Computed values

When the (11-20) surface plane of trigonal CdHgSe2 in P3m1 (6.5 Å thick film) is calculated with revPBE (remark: doubtful: it includes the strain energy of another functional's geometry), the surface energy γ is 0.14 J/m^2.
We ran DFT-LDA on rhombohedral Al5P4As in R3m and found that its softest optical mode frequency at q = 0 (negative if unstable) is 61.22 cm⁻¹.
We ran PET-OMat-S (machine-learned potential) on a neutral vacant Ag site (site 1 of 2) in trigonal LiAg in P3m1 (in the silver-rich limit, using a cell of 36 atoms) and found that its formation energy is 0.83 eV.
When the (100) surface plane of rutile (titania) (9.2 Å thick film) is calculated with DFT (PBEsol), the IP is 7.70 eV. Experiment gives TiO2 (P42/mnm) an ionisation energy of 7.36 eV (single crystal, (001) face, photoelectron spectroscopy).